SCAN predicts that RuCoRh (P3m1) has a net magnetic moment of 0.7 μB per atom.

WC gives tetragonal Al2 Co2 Cu1 (I4/mmm, No. 139) a net magnetic moment of 0.5 μB per atom.

PBEsol predicts that tetragonal Gd2 Mo1 O8 Si1 (I4̄, No. 82) has a net magnetic moment of 1.2 μB per atom.

PBEsol predicts that orthorhombic Fe1 H2 Zr1 (Cmmm, No. 65) has a net magnetic moment of 0.1 μB per atom.

PBE+D3(BJ) predicts that WVS2Se2 (P3m1) (on the lattice of WMoS2Se2) has a net magnetic moment of 0.1 μB per atom.

r2SCAN predicts that monoclinic F2 Mn4 O9 Pb2 (C2/m, No. 12) has a net magnetic moment of 0.7 μB per atom.

PBE predicts that Fe3Co (R-3m) (+0.5% uniaxial strain along [11-20]) (remark: doubtful) has a net magnetic moment of 1.4 μB per atom. Measurements on unstrained Fe0.75Co0.25 (alloy, Im-3m) find a saturation moment per atom of 2.45 μB (magnetization).

HSE03 predicts that cubic Co1 Re2 Si1 (F4̄3m, No. 216) (on the lattice of Mn2CoSi) has a net magnetic moment of 0.5 μB per atom.

PBE predicts that monoclinic Cd2 Ni4 Si7 (C2/m, No. 12) has a net magnetic moment of 0.0 μB per atom.

PBE+U predicts that monoclinic Co3 F12 Li1 Rb2 (C2/m, No. 12) has a net magnetic moment of 0.2 μB per atom.

PBE predicts that Mn3S4 (Fd-3m) (+3.6% biaxial strain in the (111) plane, other dimensions held) has a net magnetic moment of 0.4 μB per atom.

PBE+U predicts that Ba5Fe2SbO10 (I4/mmm) has a net magnetic moment of 0.0 μB per atom.

r2SCAN gives tetragonal Co1 Mn1 Ni1 (I4mm, No. 107) a net magnetic moment of 0.0 μB per atom.

PW91 gives a sheet of VO2 (remark: doubtful) a net magnetic moment of 0.3 μB per atom.

vdW-DF-C09 predicts that orthorhombic Co1 Mn1 (Amm2, No. 38) has a net magnetic moment of 0.0 μB per atom.

r²SCAN+rVV10 gives rhombohedral Co3 Ge1 Ru1 Si3 (R3, No. 146) a net magnetic moment of 0.2 μB per atom.

HSE06 predicts that trigonal Co2 La1 O6 Y1 (P3̄m1, No. 164) (remark: not the ground state) has a net magnetic moment of 0.4 μB per atom.

HSEsol predicts that orthorhombic PVO₄ (Cmcm, No. 63) (remark: not the ground state) has a net magnetic moment of 0.3 μB per atom.

PBE gives monoclinic Co6 Pd1 (C2/m, No. 12) (-3% biaxial strain in the (100) plane) a net magnetic moment of 1.5 μB per atom.

PBEsol predicts that hexagonal Ba1 Mn1 S3 (P6₃/mmc, No. 194) (spins ferromagnetic) has a net magnetic moment of 0.6 μB per atom.

WC gives pyrochlore Gd₂Mo₂O₇ a net magnetic moment of 1.6 μB per atom. Experimentally, it has a saturation moment per atom of 1.436 μB (cubic pyrochlore, powder, 2.5 K, magnetisation).

PBEsol predicts that cubic Cu3 K1 Mn1 S4 (P4̄3m, No. 215) (-0.75% biaxial strain in the (001) plane) has a net magnetic moment of 0.3 μB per atom.

PBEsol predicts that orthorhombic Co1 Fe2 Pt1 (Cmcm, No. 63) (+3% shear strain between [010] and [100]) has a net magnetic moment of 1.8 μB per atom.

PBEsol gives tetragonal Hf1 N2 V1 (P4/mmm, No. 123) (remark: doubtful) a net magnetic moment of 0.2 μB per atom.